First-principles data

tetragonal MgCd<sub>4</sub>S<sub>3</sub>Te<sub>2</sub> (space group I-4m2, No. 119); AM05; average electron effective mass 0.12 m_e
Pd2Au5Ag2 (space group C2/m), (100) surface, 8.5 Å film; PET-OMAD-S (machine-learned potential); γ<sub>surf</sub> 1.45 J/m2
tetragonal Nb<sub>2</sub>MoSi<sub>2</sub> (space group P4/mbm, No. 127); vdW-DF2; mean atomic volume 16.3 Å³/atom
monoclinic AuAgSn<sub>2</sub> (space group P2<sub>1</sub>/m, No. 11); DFT (r2SCAN) (remark: doubtful: it relaxed to a cell whose proportions differ from the given one's by over 8%); heat of formation 0.02 eV/atom
Hf<sub>6</sub>CuTe<sub>2</sub>, (10-10) slab, about 13 Å thick (on the ordered crystal's own axes), with Ti for the outermost Hf; HISS (remark: doubtful: this k-mesh is coarse for a metal); vacuum work function 3.47 eV
trigonal Zr<sub>3</sub>Ti<sub>3</sub>Ge<sub>2</sub>Si (space group P31m, No. 157), Ge-site Bi, 1 in 12; DFT (r2SCAN); mean density of states in a window of roughly ±0.4 eV centred on E<sub>F</sub> 0.623 states/eV per atom
tetragonal Mn<sub>4</sub>AlZn<sub>3</sub> (space group I4/mmm, No. 139); DFT (r2SCAN); net spin moment 1.64 μB/atom
trigonal Mg<sub>6</sub>Pd<sub>2</sub>Zn (11-20) (space group P-3m1, No. 164), 4.6 Å film; DFT (r2SCAN); mean distance to the closest neighbouring atom 2.699 Å; separation of the film's two opposite outermost atomic planes 3.098 Å; separation of the closest pair of atoms 2.623 Å
rhombohedral ZnInAsTe (11-20) (space group R3m, No. 160), 10.7 Å film; MS0; calculated minimum vertical band gap 1.007 eV
Ba7Sr4Ca (space group P-3m1); DFT-PBEsol; lowest zone-center optical phonon frequency (negative if imaginary) 24.61 cm⁻¹
A15 V<sub>3</sub>Sn (space group Pm-3n, No. 223); hybrid DFT (HSE06); mean atomic volume 14.8 Å³/atom [measured: volume 15.23 Å³/atom (diffraction)]
orthorhombic Ca<sub>3</sub>Ga<sub>2</sub>Ge<sub>2</sub> (space group Immm, No. 71), neutral native Ga interstitial, 35-atom cell; DFT-PBEsol; mean density of states in a window of roughly ±0.4 eV centred on E<sub>F</sub> 0.322 states/eV per atom
hexagonal Y<sub>2</sub>Fe<sub>3</sub>Al (10-10) (space group P6<sub>3</sub>/mmc, No. 194), 8.9 Å film; vdW-DF2; net spin moment 0.84 μB/atom
orthorhombic Y<sub>7</sub>Ir<sub>2</sub>Te<sub>2</sub> (space group Imm2, No. 44); DFT (r2SCAN); mean density of states in a window of roughly ±0.4 eV centred on E<sub>F</sub> 0.741 states/eV per atom
Ir5Pt (space group P4/mmm), (110) surface, 7.7 Å film; WC (remark: doubtful: it includes the strain energy of another functional's geometry); γ<sub>surf</sub> 3.08 J/m2
B2 IrAl, Al-site Pb, 12.5% Pb; SCAN; mean density of states in a window of roughly ±0.4 eV centred on E<sub>F</sub> 0.548 states/eV per atom